Q: What does r²SCAN+rVV10 give for ReCsO4 [Pnma]?
A: The average volume per atom is 19 Å³ per atom.

Task: estimate the r²SCAN result for Li2WO4-IV [C2/c].
Answer: average volume per atom 10 Å³ per atom
Measurements on it find a volume of 10.36 Å³/atom (diffraction).

Task: estimate the GGA-PBEsol result for SbSeS [P3m1].
Answer: average volume per atom 24 Å³ per atom

Task: estimate the r²SCAN+rVV10 result for demicheleite-(Cl) (BiSCl).
Answer: average volume per atom 26 Å³ per atom
In the lab, it shows a volume of 25.33 Å³/atom (diffraction).

Q: What does r²SCAN give for In2DyLiCl6 [R3]?
A: The average volume per atom is 27 Å³ per atom.

Q: What does r²SCAN give for LuNa3F6 [P-1]?
A: The average volume per atom is 13 Å³ per atom.

Task: estimate the r²SCAN result for BiYH2 [P6_3/mmc].
Answer: average volume per atom 17 Å³ per atom

Q: What does r²SCAN give for orthorhombic CoTe2 [Pnnm]?
A: The average volume per atom is 22 Å³ per atom.
In the lab, it shows a volume of 21.60 Å³/atom (diffraction).